DFT results

At the DFT-PBEsol level, NiZnGa2 (No. 164) (at p = 6 GPa) shows a volume of 14.6 Å³/atom.
At the PET-OMAD-S (machine-learned potential) level, AgCuN (No. 194) (initial space group P63/mmc) shows a volume of 12.4 Å³/atom.
At the DFT-PBE level, WNbCSi (No. 160) shows a volume of 13.7 Å³/atom.
At the DFT-PBEsol level, Ga2AlPAs2 (I-4m2) shows a volume of 21.9 Å³/atom.
According to DFT (LDA), CuBr2 (No. 12) (at p = 3 GPa) has a volume of 20.7 Å³/atom. Measurements on CuBr2 (C2/m) at ambient pressure find a volume of 25.58 Å³/atom (293 K, diffraction).
At the rSCAN level, SiO2 (C2) shows a volume of 17.0 Å³/atom. As measured, SiO2 (P3121) has a volume of 12.62 Å³/atom (diffraction).
According to DFT-PBE, Tl2CdSnTe4 (No. 121) (ε_[110] = +0.75%, uniaxial) has a volume of 34.6 Å³/atom. Experiment gives unstrained Tl2CdSnTe4 (I-42m) a volume of 32.02 Å³/atom (175 K, diffraction).
According to PBEsol+D3, cubic AlP (ε_[110] = +1.6%, uniaxial) has a volume of 20.6 Å³/atom.
According to MACE-MPA-0 (machine-learned potential), BaSrHfNbO6 (No. 47) has a volume of 14.3 Å³/atom.
According to DFT-r2SCAN, HfMoN2 (No. 164) has a volume of 10.8 Å³/atom.
According to EAM (force field), hexagonal close-packed Re (under biaxial strain of +1.5% in the (0001) plane) has a volume of 15.0 Å³/atom. As measured, unstrained Re (P63/mmc) has a volume of 14.71 Å³/atom (diffraction).
According to PBE+D3(BJ), Cs (No. 229) has a volume of 116.3 Å³/atom. When it is measured, the volume is 110.45 Å³/atom (5 K, diffraction).
At the DFT-PBE level, SnWO5 (Pm) (+2.4% uniaxial strain along [100]) shows a volume of 14.0 Å³/atom.
According to DFT-PBE, Sn3SiO8 (R-3) has a volume of 10.4 Å³/atom.
At the MEAM (force field) level, B2 TiNi (Pm-3m) (at 7.5 GPa) shows a volume of 12.8 Å³/atom. As measured, TiNi (P21/m) at ambient pressure has a volume of 13.73 Å³/atom (diffraction).
At the DFT-PBE level, YSc6N7 (No. 12) (under biaxial strain of +1% in the (010) plane) shows a volume of 12.2 Å³/atom.
According to DFT-r2SCAN, spinel Si3N4 has a volume of 8.3 Å³/atom. In the lab, Si3N4 (P63/m) shows a volume of 10.39 Å³/atom (200 K, diffraction).
According to PBE+D3(BJ), NiPS3 (No. 12) (ε_[010] = +1.2%, uniaxial) (remark: not the ground state) has a volume of 17.8 Å³/atom.
According to DFT-r2SCAN, Mg4HfSiO8 (No. 12) (at p = 12 GPa) has a volume of 9.9 Å³/atom.
According to DFT-r2SCAN, ordered Zr0.5Hf0.5O2 (No. 18) has a volume of 12.3 Å³/atom.
According to DFT-PBE, HgZn5O6 (P3m1) has a volume of 13.2 Å³/atom.
According to DFT-PBEsol, monoclinic InGaO3 (under biaxial strain of -0.8% in the (001) plane) has a volume of 12.3 Å³/atom. When unstrained InGaO3 (P63/mmc) is measured, the volume is 11.42 Å³/atom (diffraction).
At the DFT-PBEsol level, TaCu (No. 123) shows a volume of 14.6 Å³/atom.
According to PBE+D3(BJ), AlBiO3 (R-3) (remark: doubtful: the cell may not be fully relaxed) has a volume of 14.1 Å³/atom.
According to DFT-r2SCAN, ordered In0.75Ga0.25Se (No. 121) has a volume of 27.2 Å³/atom.
At the DFT-PBEsol level, GaZnInO4 (No. 160) shows a volume of 11.7 Å³/atom.
According to DFT-r2SCAN, CuIn5S4Se4 (No. 35) (ε_[010] = -3%, uniaxial) has a volume of 26.1 Å³/atom.
At the MACE-MPA-0 (machine-learned potential) level, Sc2In3AlN6 (No. 8) (under biaxial strain of -1.2% in the (001) plane) shows a volume of 11.7 Å³/atom.
According to DFT-r2SCAN, Hf3Mo3C2N4 (No. 164) (at p = 10 GPa) has a volume of 11.0 Å³/atom.
According to PBE+D3(BJ), VOF3 (No. 30) (under biaxial strain of +1.5% in the (100) plane) has a volume of 14.2 Å³/atom. Experimentally, unstrained VOF3 (P21/c) has a volume of 13.02 Å³/atom (183 K, diffraction).
At the MACE-MPA-0 (machine-learned potential) level, YScBN3 (No. 44) shows a volume of 11.8 Å³/atom.
At the GFN1-xTB (tight binding) level, CoNi2Si6 (No. 164) (ε_[0001] = -2.4%, uniaxial) shows a volume of 14.3 Å³/atom.